DFT results

Calculations on WMo3Te8 [Imm2] (at 3 GPa) with optB88-vdW yield a volume of 25.4 Å³/atom. Calculations on PtNa₂Si₂ [P3̄m1, No. 164] with PET-MAD-S 1.6 (machine-learned potential) yield a volume of 28.8 Å³/atom. Calculations on CaHfFe4 [P-6m2] (spins ferromagnetic) with PBE yield a volume of 15.1 Å³/atom. With GFN1-xTB (tight binding), we obtain for CoNiSi4 [C2/m] (+1.5% uniaxial strain along [001]) a volume of 14.2 Å³/atom. Calculations on MgSiN₂ (magnesium silicon nitride) [R3m, No. 160] with SCAN yield a volume of 10.7 Å³/atom. Calculations on ThSbTe [P4/nmm] with PBEsol yield a volume of 28.9 Å³/atom. With PBE, we obtain for WNbO₄ [Cmmm, No. 65] (-1.2% biaxial strain in the (001) plane) a volume of 11.5 Å³/atom. Calculations on NiCoFe₆ [Amm2, No. 38] (-0.5% biaxial strain in the (001) plane) with PBEsol yield a volume of 10.9 Å³/atom. Calculations on Ga₄N₃Sb [P3m1, No. 156] (at 2 GPa) with LDA yield a volume of 14.5 Å³/atom. Calculations on WO₃ (tungsten trioxide) [P4/nmm, No. 129] with PBE yield a volume of 14.3 Å³/atom. In the lab, it shows a volume of 13.83 Å³/atom (diffraction). With PET-MAD-S 1.6 (machine-learned potential), we obtain for Ni₂LuSi₂ [I4/mmm, No. 139] a volume of 14.2 Å³/atom. With LDA, we obtain for SnSi₇C₈ [P3m1, No. 156] a volume of 10.9 Å³/atom. Calculations on Zn₃Cd₅SSe₇ [R3m, No. 160] with vdW-DF-cx yield a volume of 26.5 Å³/atom. Calculations on rock salt sodium bromide [Fm3̄m, No. 225] (-2.4% biaxial strain in the (001) plane) with AM05 yield a volume of 26.0 Å³/atom. Experiment gives unstrained NaBr (Fm-3m) a volume of 26.64 Å³/atom (diffraction). With r2SCAN, we obtain for delafossite silver indium oxide a volume of 14.8 Å³/atom. Experimentally, it has a volume of 14.63 Å³/atom (diffraction). Calculations on PtMg [Pm3̄m, No. 221] with PET-OMat-S (machine-learned potential) yield a volume of 15.9 Å³/atom. Calculations on LaNbO₄ (lanthanum niobate) [P4̄m2, No. 115] with PET-MAD-S 1.6 (machine-learned potential) yield a volume of 12.5 Å³/atom. In the lab, LaNbO4 (C2/c) shows a volume of 13.95 Å³/atom (diffraction). Calculations on MoTaP₂Cl₂ [P6̄m2, No. 187] (at 1 GPa) with vdW-DF yield a volume of 19.2 Å³/atom. Calculations on Mn₂CdSiO₆ [P3̄m1, No. 164] with MACE-MPA-0 (machine-learned potential) (remark: not the ground state) yield a volume of 11.3 Å³/atom. Calculations on BiFeO3 [C2/m] with PBEsol (remark: not the ground state) yield a volume of 11.4 Å³/atom. In the lab, BiFeO3 (R3c) shows a volume of 12.36 Å³/atom (296 K, diffraction). Calculations on Hg₂SrNa [Fm3̄m, No. 225] with PET-OMAD-S (machine-learned potential) yield a volume of 27.4 Å³/atom. Calculations on Nb₃TaO₈ [Cmmm, No. 65] (+1% biaxial strain in the (001) plane) with SevenNet-l3i5 (machine-learned potential) yield a volume of 12.3 Å³/atom. Calculations on hexagonal close-packed nickel with PET-OMat-S (machine-learned potential) yield a volume of 10.8 Å³/atom. As measured, Ni (Fm-3m) has a volume of 10.94 Å³/atom (293 K, diffraction). With rSCAN, we obtain for NiMoSi [F4̄3m, No. 216] a volume of 14.4 Å³/atom. With PBE+D3(BJ), we obtain for PtSn₂S₆ [P3̄m1, No. 164] a volume of 20.8 Å³/atom. With PBE, we obtain for InGa3AlP5 [Imm2] a volume of 21.9 Å³/atom. Calculations on WVO₅ [Pmn2₁, No. 31] (-2.4% biaxial strain in the (001) plane) with r2SCAN yield a volume of 12.5 Å³/atom. Calculations on Zn₆Cd₂S₇Se [Cm, No. 8] with PET-MAD-S 1.6 (machine-learned potential) yield a volume of 21.4 Å³/atom. With PBEsol, we obtain for GeSi₂O₆ [C222, No. 21] (+3% uniaxial strain along [001]) a volume of 14.7 Å³/atom. With PBEsol, we obtain for Zn₅CdSeTe₅ [P3m1, No. 156] a volume of 27.9 Å³/atom. Calculations on AlB₃N₄ [Imm2, No. 44] with GFN1-xTB (tight binding) (remark: doubtful: it relaxed to a cell whose proportions differ from the given one's by over 8%) yield a volume of 11.5 Å³/atom. With PET-OMAD-S (machine-learned potential), we obtain for wurtzite InAs [P63mc] (-3% biaxial strain in the (0001) plane) a volume of 27.1 Å³/atom. As measured, unstrained InAs (F-43m) has a volume of 27.79 Å³/atom (diffraction).